Ho3Pd4Ge4 (Immm): theory against experiment

Volume: measured: 17.97 Å³/atom (diffraction) | calculated: r2SCAN 18.39 Å³/atom; PBE 18.79 Å³/atom